According to DFT-LDA, cubic BaTiO3 in Pm-3m (-2.4% biaxial strain in the (001) plane) has an atomic volume of 12 A^3/atom. When unstrained BaTiO3 (Pm-3m) is measured, the volume is 12.86 Å³/atom (diffraction).

At the r2SCAN meta-GGA level, Re3WS4Te4 in R3m shows an atomic volume of 22 A^3/atom.

According to PET-OMat-S+D3(BJ) (machine-learned potential), Sn3GeSi2N8 in Pm ((010) in-plane biaxial strain of -1.5%) has an atomic volume of 13 A^3/atom.

At the r2SCAN meta-GGA level, rock-salt GeS in Fm-3m (at 7.5 GPa) shows an atomic volume of 18 A^3/atom. In the lab, GeS (Pnma) at ambient pressure shows a volume of 20.48 Å³/atom (diffraction).

According to DFT (PBE), Al3BN4 in P3m1 has an atomic volume of 10 A^3/atom.

At the r2SCAN meta-GGA level, Na2YTe2F in Cmmm shows an atomic volume of 29 A^3/atom.

According to Stillinger-Weber (force field), Hg2SeTe in R3m has an atomic volume of 31 A^3/atom.

At the DFT (PBEsol) level, CsCl-type ZrCu ((111) in-plane biaxial strain of -1%) shows an atomic volume of 17 A^3/atom.

According to DFT (PBEsol), Rb3Bi in Fm-3m (at 2 GPa) has an atomic volume of 39 A^3/atom.

At the MACE-MPA-0+D3(BJ) (machine-learned potential) level, SnHfS2Se2 in P3m1 (P = 1 GPa) shows an atomic volume of 23 A^3/atom.

At the EAM (force field) level, NiPtCo2Fe2 in Amm2 ((001) in-plane biaxial strain of +1%) shows an atomic volume of 12 A^3/atom.

At the PBE+D3(BJ) level, Mo2S2SeTe in P3m1 ((0001) in-plane biaxial strain of +1.2%) shows an atomic volume of 20 A^3/atom.

According to DFT (PBEsol), Li2AuSn in F-43m (at 3 GPa) has an atomic volume of 16 A^3/atom. As measured, Li2AuSn (F-43m) at ambient pressure has a volume of 16.68 Å³/atom (diffraction).

At the DFT (PBE) level, NaSb3O9 in P6/mmm ((0001) in-plane biaxial strain of -1%) shows an atomic volume of 15 A^3/atom.

According to PET-OMAD-S (machine-learned potential), Hg4SSeTe2 in P3m1 (+1.6% uniaxial strain parallel to [0001]) has an atomic volume of 31 A^3/atom.

At the rev-vdW-DF2 level, Cd4SSe2Te in Pmm2 shows an atomic volume of 24 A^3/atom.